Computed values

Task: estimate the rev-vdW-DF2 result for the thorium telluride ThTe4 [P4/nmm].
Answer: volume 32 Å³ per atom

Q: What does r²SCAN+rVV10 give for Ca5As3 [P63/mcm]?
A: The volume is 26 Å³ per atom.

Task: estimate the r²SCAN+D4 result for AgNH3Br [P2_1/m].
Answer: volume 14 Å³ per atom
Experimentally, it has a volume of 13.75 Å³/atom (100 K, diffraction).

Task: estimate the r²SCAN result for hexagonal GaS.
Answer: volume 23 Å³ per atom
Experiment gives it a volume of 21.57 Å³/atom (diffraction).

Q: What does r²SCAN give for the cerium hafnium nitride CeHf3N4 [R-3m]?
A: The volume is 13 Å³ per atom.

Task: estimate the optB86b-vdW result for W2O5Cl2 [C2/m].
Answer: volume 18 Å³ per atom

Task: estimate the r²SCAN result for Y2LaB6C3 [R-3m].
Answer: volume 12 Å³ per atom

Task: estimate the r²SCAN result for the potassium thallium fluoride K3TlF4 [R3m].
Answer: volume 20 Å³ per atom

Q: What does r²SCAN+rVV10 give for the magnesium beryllium aluminum chloride MgBeAlCl7 [R3]?
A: The volume is 29 Å³ per atom.

Task: estimate the r²SCAN+rVV10 result for Pb2BiBrCl6 [Immm].
Answer: volume 26 Å³ per atom

Task: estimate the GGA-PBEsol result for the cesium carbide Cs4C29 [P2/m].
Answer: volume 14 Å³ per atom

Q: What does r²SCAN+rVV10 give for the lithium aluminum sulfide LiAlS2 [Pna2_1]?
A: The volume is 20 Å³ per atom.

Task: estimate the r²SCAN+rVV10 result for SnOF2 [C2/c].
Answer: volume 13 Å³ per atom

Q: What does r²SCAN give for YGe3 [Cmcm]?
A: The volume is 21 Å³ per atom.

Q: What does r²SCAN+D4 give for ordered NBr0.5Cl0.5 [Pmma]?
A: The volume is 31 Å³ per atom.

Task: estimate the r²SCAN result for the rhodium fluoride RhF3 [R-3c].
Answer: volume 12 Å³ per atom
As measured, it has a volume of 11.64 Å³/atom (diffraction).

Task: estimate the r²SCAN result for the cesium lithium thorium telluride CsLiThTe3 [Cmcm].
Answer: volume 39 Å³ per atom

Task: estimate the r²SCAN+rVV10 result for the calcium palladium hydride Ca2PdH4 [I4/mmm].
Answer: volume 12 Å³ per atom

Task: estimate the r²SCAN result for PdPt2H2 [P-3m1].
Answer: volume 11 Å³ per atom

Task: estimate the r²SCAN result for CsZnCl3 [Amm2].
Answer: volume 29 Å³ per atom

Task: estimate the HSE06+D3 result for ordered In0.5Ga0.5Te [Pm].
Answer: volume 31 Å³ per atom

Q: What does r²SCAN give for RbMnSe2 [I-4m2]?
A: The volume is 28 Å³ per atom.

Task: estimate the r²SCAN result for CsCaN3Cl2 [Pnma].
Answer: volume 26 Å³ per atom

Task: estimate the r²SCAN result for the lead indium telluride PbIn2Te4 [I-4].
Answer: volume 40 Å³ per atom